Computed values

Calculations on InAl2N3 (indium aluminum nitride) (P-3m1) (at 1.5 GPa) with PET-MAD-S 1.6 (machine-learned potential) yield a mean lattice thermal conductivity at 300 K of 11.69 W/(m K), a lattice thermal conductivity across the c axis at 300 K of 11.91 W/(m K), a lattice thermal conductivity along the c axis at 300 K of 11.24 W/(m K) and a mean lattice thermal conductivity at 300 K with a single isotope of each element of 11.70 W/(m K).
With GGA-PBEsol, we obtain for Y2Si3Al3 (Pmmm) a volume of 18.0 Å³/atom.
Calculations on ZrTiSnS6 (zirconium titanium tin sulfide) (Cm) with BEEF-vdW yield a volume of 24.1 Å³/atom.
As measured, Mo (Im-3m) has an electron–phonon coupling constant of 0.41 (bcc). Calculations on Mo (Im-3m) with r2SCAN meta-GGA yield an electron-phonon coupling constant λ of 0.419 and an electrons' mean free path at 300 K of 13.28 nm.
Calculations on TiGaB (P-6m2) (+0.5% biaxial strain in the (0001) plane) with DFT-LDA yield a lowest optical phonon at the zone centre (negative if imaginary) of 123.0 cm⁻¹.
With BEEF-vdW, we obtain for the Au-Ag-Ga compound Au2AgGa (R-3m) a formation energy of -0.05 eV/atom.
With HSE06 hybrid DFT, we obtain for RbPbTlBr6 (P312) (+1.5% biaxial strain in the (11-20) plane) a theoretical band gap of 2.23 eV.
With MS2, we obtain for the Mo-Cu-Rh compound Mo2CuRh (P4/mmm) a density of states within about 0.2 eV of the Fermi level of 0.994 states/eV per atom and a mean Fermi velocity of 3.530 10⁵ m/s.
With PET-OMat-S (machine-learned potential), we obtain for the Ti-Ta-Co compound Ti4TaCo3 (P4/mmm) a lowest optical phonon at the zone centre (negative if imaginary) of 66.25 cm⁻¹.
With r2SCAN meta-GGA, we obtain for the Sr-Ga-Bi compound SrGa2Bi (P4/mmm) a density of 6.856 g/cm³, a mean distance to the nearest neighbour of 3.342 Å, a lattice constant a of 4.728 Å, a lattice constant c of 4.724 Å and a mean distance from the Ga site to its 12 nearest neighbours of 3.342 Å.
Calculations on Ca2CdNSb (P4/mmm) (on the lattice of Ca2ZnNSb) with r2SCAN meta-GGA (remark: without LO-TO splitting) yield a highest zone-center phonon frequency of 823 cm-1.
Calculations on Sc4BSe3 (Cmmm) with r2SCAN+D3(BJ) yield a volume of 18.8 Å³/atom.
Calculations on fluorite-type BaCl2 with r2SCAN50 yield a theoretical band gap of 9.58 eV.
Calculations on GaAl5As6 (gallium aluminum arsenide) (C222) with r2SCAN meta-GGA yield a shear modulus (Hill average) of 45.49 GPa, a Young's modulus (Hill average) of 113.7 GPa, a Poisson's ratio (Hill average) of 0.250, a Vickers hardness (empirical estimate) of 6.868 GPa and a longitudinal speed of sound in a polycrystal of 5.868 km/s.
Calculations on the Mg-La-Cu compound Mg3La2Cu (Pmm2) with HSE06 hybrid DFT yield a theoretical band gap of 0.00 eV.
With PET-OMAD-S (machine-learned potential), we obtain for the Re-Al-Pb compound ReAlPb (P4/nmm) an elastic constant C11 of 120.5 GPa, an elastic constant C12 of 125.1 GPa, an elastic constant C13 of 52.51 GPa, an elastic constant C33 of 77.46 GPa and an elastic constant C44 of 12.13 GPa.
Calculations on Mg2C3 (magnesium carbide) (C2/m) (uniaxial [001] strain of +2.4%) with DFT-LDA yield a volume of 10.5 Å³/atom.
Calculations on the Ba-Ag-Sn compound BaAg2Sn3 (P6/mmm) with PBEsol+SOC (remark: doubtful: it includes the strain energy of another functional's geometry) yield a formation energy of -0.33 eV/atom.
In experiments on MgLa2TiO6 (P21/c), the volume is 12.10 Å³/atom (diffraction). Calculations on MgLa2TiO6 (magnesium lanthanum titanium oxide) (C2/m) with r2SCAN meta-GGA yield a volume of 12.2 Å³/atom.
With GGA-PBEsol, we obtain for Zr3W3Ge2Si (P-62m) a formation energy of -0.52 eV/atom.
With HSE12, we obtain for antiperovskite Sr3SnO (uniaxial [001] strain of -0.8%) a theoretical smallest direct gap of 0.308 eV, an energy relative to the unstrained cell of 0.629 meV/atom and a uniaxial stress, positive in tension of -1.053 GPa.
Calculations on TiNbMoGe (titanium niobium molybdenum germanide) (P4mm) with GGA-PBEsol yield a phonon-limited resistivity at 300 K of 26.2 μΩ cm.
With DD-RSH-CAM, we obtain for Mg2PN3 (Cmc21) (-1% biaxial strain in the (100) plane) a theoretical smallest direct gap of 7.005 eV.
Calculations on the Ru-Al compound Ru5Al2 (R-3m) (using the Fe5Al2 cell parameters) with PBEsol+DMFT yield a largest lasting moment of a d shell in the paramagnet of 0.647 μB, a largest instantaneous moment of a d shell of 1.652 μB and a mass enhancement of the quasiparticles of 1.490.